Computed values

Formula	Space group	Case	Functional	Remark	Result	observed
ottemannite ditin trisulfide	-	-1.5% biaxial strain in the (001) plane	LDA	-	computed band gap 0.2 eV	unstrained Sn2S3 (Pnma): band gap 1.14 eV (powder, optical measurement)
ordered Mg0.5Hg0.5Se	Pmn21, no. 31	-	LDA (VWN)	-	computed band gap 0.3 eV	-
Cu2CoSiSe2Te2	C2, no. 5	-	PBEsol	not the ground state	net magnetic moment 0.3 μB per atom	-
LaPtGe2Sn	I4mm, no. 107	-	rev-vdW-DF2	-	elastic constant C33 115.6 GPa; elastic constant C44 11.84 GPa; Poisson's ratio (Hill average) 0.392; longitudinal speed of sound in a polycrystal 3.549 km/s; transverse speed of sound in a polycrystal 1.498 km/s; elastic Debye temperature 177.3 K	-
RbCuTe	P-6m2, no. 187	on the lattice of KCuTe	evGW0@r2SCAN	-	computed smallest direct gap 1.785 eV	-
Nb4Ni	Fmmm	at 12 GPa	r²SCAN	-	volume 16 Å³ per atom	-
CuCdGaS3	Cm	+1.5% biaxial strain in the (001) plane	PBEsol	-	energy relative to the unstrained cell 2.686 meV/atom; mean in-plane stress, positive in tension 1.408 GPa	-
Ba2AuAs	R-3m, no. 166	-	PBEsol	-	transverse speed of sound in a polycrystal 1.472 km/s; elastic Debye temperature 148.0 K	-